PBEsol on HSE06 bands with spin–orbit coupling run on Sc3InN4 [#139], under 1.5 GPa finished: electron mobility at 300 K (mean over directions) = 411.5 cm²/(V s), electron mobility at 300 K (in the basal plane) = 577.4 cm²/(V s), electron mobility at 300 K (along c) = 79.57 cm²/(V s), hole mobility at 300 K (mean over directions) = 158.3 cm²/(V s), hole mobility at 300 K (in the basal plane) = 236.8 cm²/(V s), hole mobility at 300 K (along c) = 1.447 cm²/(V s)
PBEsol on HSE06 bands with spin–orbit coupling run on ZrSSe [P3m1], at 3 GPa finished: electron mobility at 300 K (mean over directions) = 44.47 cm²/(V s), electron mobility at 300 K (in the basal plane) = 53.62 cm²/(V s), electron mobility at 300 K (along c) = 26.16 cm²/(V s), hole mobility at 300 K (mean over directions) = 87.67 cm²/(V s), hole mobility at 300 K (in the basal plane) = 58.67 cm²/(V s), hole mobility at 300 K (along c) = 145.7 cm²/(V s)
PBEsol on HSE06 bands with spin–orbit coupling run on 4H-tin disulfide finished: electron mobility at 300 K (mean over directions) = 90.77 cm²/(V s), electron mobility at 300 K (in the basal plane) = 98.76 cm²/(V s), electron mobility at 300 K (along c) = 74.79 cm²/(V s), electron mobility at 300 K (along the stress) = 98.76 cm²/(V s), electron mobility at 300 K (across the stress, on average) = 86.77 cm²/(V s); vs expt.: SnS2 (P-3m1): electron mobility = 51.5 cm²/(V s) (295 K, Hall mobility, highest value in a review's table), electron mobility = 18 cm²/(V s) (Hall mobility, n-type), electron mobility = 50 cm²/(V s) (single crystal)
PBEsol on HSE06 bands with spin–orbit coupling run on chalcopyrite cadmium tin phosphide finished: electron mobility at 300 K (mean over directions) = 4256 cm²/(V s), electron mobility at 300 K (in the basal plane) = 4126 cm²/(V s), electron mobility at 300 K (along c) = 4517 cm²/(V s), hole mobility at 300 K (mean over directions) = 278.3 cm²/(V s), hole mobility at 300 K (in the basal plane) = 230.2 cm²/(V s), hole mobility at 300 K (along c) = 374.4 cm²/(V s); vs expt.: electron mobility = 2000 cm²/(V s) (295 K), electron mobility = 2000 cm²/(V s) (chalcopyrite, n-type), electron mobility = 2000 cm²/(V s) (chalcopyrite, 300 K)
PBEsol on HSE06 bands with spin–orbit coupling run on Li2ZnSi [#216] finished: electron mobility at 300 K (mean over directions) = 259.2 cm²/(V s), hole mobility at 300 K (mean over directions) = 845.4 cm²/(V s)
PBEsol on HSE06 bands with spin–orbit coupling run on Al2AsSb [#156], (0001) in-plane biaxial strain of -1% finished: electron mobility at 300 K (mean over directions) = 3198 cm²/(V s), electron mobility at 300 K (in the strained plane, on average) = 3402 cm²/(V s), electron mobility at 300 K (normal to the strained plane) = 2790 cm²/(V s), hole mobility at 300 K (mean over directions) = 683.8 cm²/(V s), hole mobility at 300 K (in the strained plane, on average) = 941.5 cm²/(V s), hole mobility at 300 K (normal to the strained plane) = 168.2 cm²/(V s)
PBEsol on HSE06 bands with spin–orbit coupling run on wurtzite aluminum antimonide [#186] finished: electron mobility at 300 K (mean over directions) = 789.5 cm²/(V s), electron mobility at 300 K (in the basal plane) = 1056 cm²/(V s), electron mobility at 300 K (along c) = 255.7 cm²/(V s), electron mobility at 300 K (in the strained plane, on average) = 1056 cm²/(V s), electron mobility at 300 K (normal to the strained plane) = 255.7 cm²/(V s), hole mobility at 300 K (mean over directions) = 814.7 cm²/(V s); vs expt.: AlSb (ZnS type, F-43m): electron mobility = 200 cm²/(V s); AlSb (cubic, F-43m): hole mobility = 400 cm²/(V s); AlSb (phase not stated): electron mobility = 0.02 m²/(V s), or 200 cm²/(V s) (293 K, not accurately determined)
PBEsol on HSE06 bands with spin–orbit coupling run on Mg2ZnO3 [I4/mmm], +0.8% uniaxial strain along [001] finished: electron mobility at 300 K (mean over directions) = 269.7 cm²/(V s), electron mobility at 300 K (along the stress) = 254.9 cm²/(V s), electron mobility at 300 K (across the stress, on average) = 277.1 cm²/(V s)